Simulation summary

According to r2SCAN, orthorhombic Y3Cu4Ge4 (Immm) has a volume of 17 Å³ per atom.
Experiment gives V3CAs (Cmcm) a volume of 12.21 Å³/atom (diffraction). At the PBEsol level, orthorhombic V3CAs (Cmcm) shows a volume of 12 Å³ per atom.
According to r2SCAN, orthorhombic Sr2Cu4Zn5 (Fmmm) has a volume of 18 Å³ per atom.
At the r2SCAN level, TiCo5 (Cmmm) shows a volume of 11 Å³ per atom.
At the r2SCAN+rVV10 level, tetragonal Cd4TeSe2S (I-42m) shows a volume of 29 Å³ per atom.
Measurements on SrCaSi (Pnma) find a volume of 30.63 Å³/atom (diffraction). According to LAK, SrCaSi (Pnma) has a volume of 30 Å³ per atom.
According to r2SCAN, Sr2ScSbO6 (P21/c) has a volume of 13 Å³ per atom.
Experiment gives AgCoPO4 (P-1) a volume of 11.54 Å³/atom (diffraction). According to r2SCAN+U+rVV10, orthorhombic AgCoPO4 (Pnma) has a volume of 12 Å³ per atom.